compound  symmetry  system  functional  remark  result  measured
Pb2CoZnS4  P4/mmm  -  PBE+U  -  density of states N(E) averaged over approximately EF ± 0.2 eV 0.154 states/eV per atom; spin polarization near the Fermi level 1.09 %  -
Pb2SnHfO6  P4/mmm  -  PBEsol  -  volume 13.7 Å³ per atom  -
Cu2CdSnO4  C2/m  -2% biaxial strain in the (001) plane  PBEsol  -  volume 13.7 Å³ per atom  -
YInSe2Cl2  -  sheet  GLLB-SC  -  electron band mass 0.61 m0  -
InAlBi2  P3m1  -  SevenNet-l3i5 (machine-learned potential)  -  lowest optical phonon frequency at Γ (imaginary shown as negative) 26.19 cm⁻¹  -
NiZnSn2  P-3m1  -  PBEsol  -  volume 18.7 Å³ per atom  -
InGaSSe  P-6m2  -  optB88-vdW  doubtful: it includes the strain energy of another functional's geometry  ΔEf -0.58 eV per atom  -
LaRu4P12  Im-3  +1% uniaxial strain along [001]  PBEsol  -  volume 15.3 Å³ per atom  -
ZrSn4S8Se2  P3m1  -  rev-vdW-DF2  -  electron band mass 0.55 m0  -
AlN (aluminum nitride)  -  +2.4% shear strain between [0001] and [1-100]  RPBE+D4  without LO-TO splitting  highest Γ-point phonon frequency 735 cm⁻¹  AlN (F-43m): highest zone-centre phonon 646 cm⁻¹ (film, infrared spectroscopic ellipsometry)
S (sulphur)  P3_121  -  PBE  doubtful  unit-cell edge length a 5.172 Å  -
Pd2InSb  P4/mmm  -  PBEsol  doubtful  density of states N(E) averaged over approximately EF ± 0.2 eV 0.410 states/eV per atom  -
CrMoN2  Cm  +1.2% biaxial strain in the (100) plane  PBEsol  -  half-trace of the in-plane stress tensor (compression negative) 8.132 GPa  -
Ti3Nb3Al2C4  P-3m1  +1% biaxial strain in the (0001) plane  PBEsol  -  density of states N(E) averaged over approximately EF ± 0.4 eV 0.318 states/eV per atom; strain energy 3.165 meV per atom; half-trace of the in-plane stress tensor (compression negative) 4.089 GPa  -
GaS (gallium(II) sulfide)  Fm-3m  -  PBE+D3(BJ)  doubtful  total-energy difference E − E_P63/mmc 206.9 meV per atom  -
Cd2Ge2N3Cl3  R3  -  HSE06  -  calculated minimum direct band gap 2.296 eV  -
PbSiO4  P21  -  WC  doubtful: it includes the strain energy of another functional's geometry  ΔEf -1.68 eV per atom  -
Eu2FeO3  C2/c  -  PBE+U  -  highest spin moment of any atom 6.740 Bohr magnetons  -
Pb9Si7  Cm  -  r2SCAN  -  volume 31.1 Å³ per atom  -
Ag3Sn  P-6m2  at 5 GPa  r2SCAN  -  volume 18.5 Å³ per atom  Ag3Sn (Pmmn) at ambient pressure: volume 18.49 Å³/atom (diffraction)
CaCl2-type calcium bromide  -  -0.5% uniaxial strain along [010]  PBE  doubtful  mh* (harmonic average over directions) 0.903 m0  -
molybdite (molybdenum(VI) oxide)  -  -  r²SCAN+rVV10  -  bulk modulus K 61 GPa  -
InGaS2  P-6m2  -  MACE-MPA-0+D3(BJ) (machine-learned potential)  -  elastic stiffness c44 13.41 GPa; Poisson's ratio (Hill) 0.250  -
Ge3Si3C2  P3m1  -  PBEsol  -  density of states N(E) averaged over approximately EF ± 0.2 eV 0.284 states/eV per atom  -
InGaSb2  P3m1  -  PBEsol  -  ρ_calc 5.625 g/cm3; average nearest-neighbor distance 2.699 Å; unit-cell edge length a 4.454 Å; cell length c 7.356 Å; average Sb-site bond length (4 nearest neighbors) 2.739 Å  -
B2NP  Cmm2  -  PBE+D3  -  electron band mass 0.43 m0  -
TaMo3S8  P-6m2  +3% biaxial strain in the (0001) plane, other dimensions held  GFN1-xTB (tight binding)  doubtful: it relaxed to a cell whose proportions differ from the given one's by over 8%  density of states N(E) averaged over approximately EF ± 0.4 eV 0.233 states/eV per atom; strain energy 18.68 meV per atom; half-trace of the in-plane stress tensor (compression negative) 5.245 GPa  -
EuPbS2  R-3m  -4.5% biaxial strain in the (0001) plane, other dimensions held  SevenNet-l3i5 (machine-learned potential)  -  strain energy 43.26 meV per atom; half-trace of the in-plane stress tensor (compression negative) -6.387 GPa  -
YNbO4 (yttrium niobate)  P2_1/c  -1.5% biaxial strain in the (100) plane  HSE06@PBE  -  calculated E_gap 4.19 eV  unstrained YNbO4 (C2/c): band gap 4.1 eV
Cs2TaNbO6  Pmm2  -  SevenNet-l3i5 (machine-learned potential)  -  lowest optical phonon frequency at Γ (imaginary shown as negative) 50.10 cm⁻¹  -
PbFCl-type SrFBr  -  +1.8% shear strain between [001] and [110]  PBE+D3+SOC  -  electron band mass 0.52 m0  -
cubic strontium stannate  -  at 4 GPa  r2SCAN  -  unit-cell edge length a 4.036 Å; ρ_calc 6.423 g/cm3; average nearest-neighbor distance 2.185 Å  SrSnO3 (perovskite, Pnma) at ambient pressure: density 6.434 g/cm³ (from unit-cell volume)